Q: What does rVV10 give for rhombohedral IrCo₃Si₄ (space group R3) (+1% uniaxial strain along [0001])?
A: The calculated Eg is 0.00 eV.

Task: estimate the GW (G0W0 from PBE) result for monoclinic WMoS₂Se₂ (space group Cm) (+1% biaxial strain in the (100) plane).
Answer: calculated Eg 1.11 eV
Measurements on WMoS2Se2 (alloy, P63/mmc) find an optical gap of 1.74 eV (nanostructure, UV-Vis absorbance).

Q: What does PBE0@PBE give for GeSi2O6 (space group C222) (-2% uniaxial strain along [001])?
A: The calculated Eg is 7.01 eV.

Q: What does r2SCAN meta-GGA give for monoclinic NbWTi₂O₈ (space group Cm) (+0.5% biaxial strain in the (001) plane)?
A: The calculated Eg is 0.00 eV.

Q: What does DFT (PBE) give for monoclinic KSbS₂ (space group C2/c) (+3.38% shear strain between [001] and [010])?
A: The calculated Eg is 1.57 eV.
Measurements on unstrained KSbS2 (C2/c) find a band gap of 1.67 eV (polycrystal, 300 K, database entry flagged as not calculated).

Task: estimate the PBE+D3(BJ) result for ScB5N6 (space group R32).
Answer: calculated Eg 2.26 eV

Q: What does r2SCANh give for tetragonal ZrHfO₄ (space group P-4m2)?
A: The calculated Eg is 5.68 eV.

Task: estimate the PBE0 result for alpha-NaOH (started as P21/m).
Answer: calculated Eg 5.26 eV

Q: What does DFT (PBE) give for trigonal InGaAl₂N₄ (space group P3m1)?
A: The calculated Eg is 1.04 eV.

Q: What does HSE06 hybrid DFT give for rhombohedral Bi₂FeAlO₆ (space group R3) (remark: not the ground state)?
A: The calculated Eg is 3.17 eV.

Task: estimate the GW (G0W0 from PBE) result for Zr2Fe2AsI (space group R3m).
Answer: calculated Eg 0.25 eV

Task: estimate the PBEsol+U result for wurtzite ZnS.
Answer: calculated Eg 2.89 eV
Experiment gives ZnS (P63mc) a band gap of 3.91 eV (2H, 2 K, gap at Gamma).

Task: estimate the HSE06 hybrid DFT result for trigonal MgPbAs₂ (space group P3m1) (on the lattice of MgSnAs2).
Answer: calculated Eg 0.00 eV

Task: estimate the DFT (PBE) result for MgZnTe2 (space group P3m1) (+2% biaxial strain in the (0001) plane, other dimensions held).
Answer: calculated Eg 1.08 eV

Task: estimate the HSE06@PBE result for a 2D form of MgSn₂O₃ (+4% uniaxial strain along a shortest lattice vector, other dimensions held).
Answer: calculated Eg 3.23 eV

Task: estimate the mBJ result for In2Ga3Al3N8 (space group Pm) (-3% biaxial strain in the (001) plane).
Answer: calculated Eg 1.81 eV